Simulation summary

[DFT-PBEsol] Rh₃IrCaSr in R3m: calculated band gap Eg = 0.00 eV
[DFT-HSE06] Al₃Ga₂IrSc₃, (101̄0) thin film, roughly 12 angstroms thick, using the ordered phase's crystallographic axes: calculated band gap Eg = 0.00 eV
[HISS+SOC] Al₅As₃Sb₂(112̄0) surface in R3m, 4.1 Å thick layer: calculated band gap Eg = 2.60 eV
[DFT-HSE06] Be₈Rb₂As₅P in P2/m: calculated band gap Eg = 0.63 eV
[HSEsol] SnBr2 in P-3m1, sheet, 1 layer: calculated band gap Eg = 2.92 eV [experiment: bulk SnBr2 (Pnma): band gap 3.4 eV (powder, 300 K, diffuse reflectance)]
[DFT-HSE06] Sn₅In₄(010) surface in C2/m, 9.6 Å thick layer: calculated band gap Eg = 0.00 eV
[HSE06+D3(BJ)] W2Mo3S5Se5 in Cm: calculated band gap Eg = 1.42 eV
[HSE12] RuMgAs(101̄0) surface in P6̄2m, 5.8 Å thick layer: calculated band gap Eg = 0.00 eV